Simulation summary

LDA run on CoIrGeSi (space group Pmn21) finished: density of states within about 0.2 eV of the Fermi level = 0.654 states/eV per atom
LDA run on V2O2Se (space group I41md), at 4.5 GPa finished: net magnetic moment = 0.50 μB/atom
PBEsol run on orthorhombic perovskite KNbO3, -0.75% biaxial strain in the (100) plane finished: calculated band gap = 1.83 eV
r2SCAN run on GeGaSb3Te7 (space group P3m1) finished: calculated band gap = 0.00 eV
PBE run on ordered SnS0.5Se0.5 (space group P4/mmm), +1.6% uniaxial strain along [100], other dimensions held finished: energy relative to the unstrained cell = 1.777 meV/atom, uniaxial stress, positive in tension = 1.319 GPa
PBE0@PBE run on ordered Sn0.5GeSi1.5N4 (space group Pm), +3.6% biaxial strain in the (001) plane, other dimensions held finished: calculated band gap = 4.02 eV
GW (G0W0 from PBE) run on MgF2 (space group P-3m1) finished: calculated band gap = 11.02 eV; vs experimental value: MgF2 (P42/mnm): band gap 12.0 eV
PET-OMat-S (machine-learned potential) run on Zr3TiO8 (space group I-42m), +2% biaxial strain in the (001) plane finished: volume = 11.6 Å³/atom
r2SCAN run on CsKHfF6 (space group P3m1) finished: mean electron effective mass = 0.66 m_e
PBE run on CuAl3 (space group P4/mmm) (remark: doubtful) finished: mean Fermi velocity = 10.20 10⁵ m/s
HSE06 run on Mg3ZnO4 (space group P3m1) finished: calculated smallest direct gap = 3.733 eV
PBEsol run on AgGaOSe (space group R3m) finished: lattice constant a = 3.320 Å, lattice constant c = 19.24 Å, density = 7.396 g/cm³, mean distance to the nearest neighbour = 2.369 Å
PBE run on NbAlB4 (space group Pmmm), +1.2% biaxial strain in the (100) plane finished: volume = 9.0 Å³/atom
PBE+rVV10L run on SiO2 (space group I4/mmm) finished: calculated smallest direct gap = 5.240 eV; vs experimental value: SiO2 (P42/mnm): optical gap 8.75 eV (single crystal, 290 K, optical absorption threshold)
GW (G0W0 from PBE) run on ordered GeS0.5Se0.5 (space group Pmn21) finished: calculated band gap = 1.10 eV; vs experimental value: GeS0.5Se0.5 (alloy, Pnma): band gap 1.38 eV (polarised absorption and photoreflectance)
r2SCAN run on Sn2BiNbO6, freestanding sheet, +1.6% biaxial strain in its plane finished: electron affinity = 2.81 eV
MACE-MPA-0 (machine-learned potential) run on In2GaSb3 (space group Imm2) (remark: without LO-TO splitting) finished: highest zone-center phonon frequency = 196 cm-1
PBE+D3(BJ) run on ordered RuCl1.5Br1.5 (space group Pm), -0.5% biaxial strain in the (001) plane finished: longest distance from Ru to its first shell of neighbours = 2.496 Å, strain normal to the (001) plane = 0.323 %
PBEsol run on Ba3SrTa2O9 (space group P-3m1), -0.8% biaxial strain in the (11-20) plane finished: volume = 15.2 Å³/atom; vs experimental value: unstrained Ba3SrTa2O9 (P63/mmc): volume 16.34 Å³/atom (diffraction)
EAM (force field) run on FeCo2Pt (space group Pmm2) finished: shear modulus (Hill average) = 44.59 GPa, Young's modulus (Hill average) = 124.7 GPa, Poisson's ratio (Hill average) = 0.398, longitudinal speed of sound in a polycrystal = 4.462 km/s, transverse speed of sound in a polycrystal = 1.839 km/s, elastic Debye temperature = 273.6 K
r2SCAN run on Bi2InSbSe6, freestanding sheet finished: hole mass (harmonic mean over directions) = 0.685 m_e
PBEsol run on Ga5ScN6 (space group R3), on the lattice of Ga5AlN6 (remark: without LO-TO splitting) finished: highest zone-center phonon frequency = 722 cm-1
PBEsol run on ordered ScAl0.5Ga0.5Sb2 (space group P3m1) finished: hole mass (harmonic mean over directions) = 0.203 m_e
PBEsol run on VSe2, freestanding sheet, +1% biaxial strain in its plane (remark: without LO-TO splitting) finished: highest zone-center phonon frequency = 345 cm-1